Calculated properties

formula; space group; case; method; result; experimental value
delafossite CuLaO2; -; +3% uniaxial strain along [11-20]; MS1; average volume per atom 18.4 Å³ per atom; unstrained CuLaO2 (R-3m): volume = 18.10 Å³/atom (diffraction)
NiLaO2; P4/mmm, no. 123; -2.4% biaxial strain in the (001) plane; PBEsol; net spin moment 0.02 Bohr magnetons per atom; -
Ag3La2Si; Pmm2, no. 25; -; PBEsol; enthalpy of formation -0.39 eV/atom; -
HfSc2Mg; P4/mmm, no. 123; -; r2SCAN; enthalpy of formation -0.04 eV/atom; -
HfSrN2; P4/nmm, no. 129; on the lattice of BaHfN2; r2SCAN; "softest optical mode frequency at q = 0 (negative if unstable) 51.20 1/cm; average high-frequency dielectric constant 5.930; directionally averaged long-wavelength refractive index 2.435"; -
IrGe; P2_13, no. 198; -; WC; density of states within about 0.2 eV of the Fermi energy 0.188 states/eV per atom; -
ordered Ga0.75Al0.25N; I-42m, no. 121; -4.5% uniaxial strain along [001]; CHGNet 0.3.0 (machine-learned potential); average volume per atom 11.3 Å³ per atom; -
PtZr2S3Se3; P3m1, no. 156; -; LDA (VWN); calculated energy band gap 0.23 eV; -
InZr4B2Se; P-6m2, no. 187; -; LDA; calculated energy band gap 0.00 eV; -
3R-MoS2; -; at 4 GPa; PET-MAD-S 1.6+D3(BJ) (machine-learned potential); softest optical mode frequency at q = 0 (negative if unstable) 274.3 1/cm; -
AuLaTe2; Pnnm, no. 58; -; r2SCAN; enthalpy of formation -1.14 eV/atom; -
AlTiSc2O; P4/mmm, no. 123; -; HSE06; softest optical mode frequency at q = 0 (negative if unstable) 169.2 1/cm; -